Computed values

## Hg3Ta2Se4 [R-3m]
r²SCAN+D4 results
largest atom-resolved magnetic moment: 0.36 μB
saturation magnetic polarisation Js: 0.00 T
magnetic energy difference ΔE = E_other − EFM (lowest-energy other order): -16 meV per magnetic atom

## LuNbO4 [I41/amd]
r2SCAN results
ρ: 6.55 g/cm^3
energy relative to competing phases: 135 meV atom⁻¹
cohesive energy per atom: 6.98 eV atom⁻¹

## CsNO3 [Pmmn]
r²SCAN+rVV10 results
formation enthalpy: -1.13 eV atom⁻¹
measured: CsNO3 (P31): formation enthalpy = -506.1 kJ/mol (298.15 K, National Bureau of Standards evaluation of thermochemical measurements)

## Sr2(CO3)(SeO3) [Pm]
r2SCAN results
V/N: 14.2 Å³ per atom

## AuS2 [C2/c]
r²SCAN+rVV10 results
ρ: 6.21 g/cm^3
energy relative to competing phases: 104 meV atom⁻¹
cohesive energy per atom: 3.27 eV atom⁻¹

## Mo5SiB2 [I4/mcm]
r2SCAN results
hyperbolic bandwidth: 0.00 eV
metric chroma (C*): 8
lightness index L*: 79
a*: 4
CIE b*: 7
smallest principal value of ħω_p: 4.63 eV

## Mg2Mo3C [P4132]
PBEsol results
V/N: 14.1 Å³ per atom

## Hg2Mo4Te3Se5 [Pm]
HSE06 with spin-orbit coupling results
Eg,dir − Eg (HSE06+SOC): 0.19 eV
HSE06 energy gap without minus with spin-orbit interaction: 0.02 eV

## Li2PdPt [P-6m2]
PBE results
net magnetic moment μ: 0.00 Bohr magnetons per atom

## CaZn(SeCN)4 [P-1]
r2SCAN results
electronic part of the relative permittivity (εel): 3.42
lowest optical phonon frequency ω_opt(Γ): -45 cm^-1
highest zone-centre vibrational frequency including the LO shift: 2203 cm^-1

## LiLaSnSe4 [Ama2]
r²SCAN+rVV10 results
ρ: 5.14 g/cm^3
energy relative to competing phases: 30 meV atom⁻¹
cohesive energy per atom: 4.20 eV atom⁻¹

## cubic perovskite RbPbF3 [Pm-3m]
r²SCAN+rVV10 results
ρ: 5.35 g/cm^3
energy relative to competing phases: 86 meV atom⁻¹
cohesive energy per atom: 3.97 eV atom⁻¹

## CaMgAl4 [F-43m]
r2SCAN results
hyperbolic bandwidth: 0.00 eV
metric chroma (C*): 3
lightness index L*: 87
a*: -2
CIE b*: -2
smallest principal value of ħω_p: 6.83 eV

## LiCaSb [F-43m]
r²SCAN+rVV10 results
lowest optical phonon frequency ω_opt(Γ): 188 cm^-1
highest zone-centre vibrational frequency including the LO shift: 268 cm^-1

## KCdAs [P4/nmm]
r2SCAN results
net magnetic moment μ: 0.00 Bohr magnetons per atom

## SnBr2 [P-3m1]
r²SCAN+rVV10 results
formation enthalpy: -0.78 eV atom⁻¹
measured: SnBr2 (Pnma): formation enthalpy = -63.6 kcal/mol, or -0.919 eV/atom (single crystal, 298 K)

## Sr3CoN3 [P63/m]
r2SCAN results
calculated band gap Eg: 0.27 eV

## CeCoSi [P-62m]
r2SCAN results
room-temperature resistivity: 93.6 μΩ cm

## CdPdIr2O6 [Cmmm]
r2SCAN results
ρ: 9.98 g/cm^3
energy relative to competing phases: 20 meV atom⁻¹
cohesive energy per atom: 4.56 eV atom⁻¹
density of states at the Fermi level: 0.30 per eV per atom

## Sr3O(O2)2 [C2/m]
r2SCAN results
remark: without LO-TO splitting
highest optical phonon frequency at Γ: 958 cm^-1

## CsAgTiSe3 [Cmcm]
r²SCAN+rVV10 results
formation enthalpy: -1.02 eV atom⁻¹

## CsCu3O2 [P-3m1], temperature: 300, bands: hse06, carriers: holes, doping: 19
r²SCAN's bands fitted to HSE06's (with spin-orbit coupling) results
band gap used in the calculation (HSE06 with spin-orbit coupling): 2.84 eV

## Cs3Tl(TeO3)2 [P3]
r2SCAN results
net magnetic moment μ: 0.00 Bohr magnetons per atom

## TlBiF4 [R-3m]
r²SCAN+rVV10 results
formation enthalpy: -2.38 eV atom⁻¹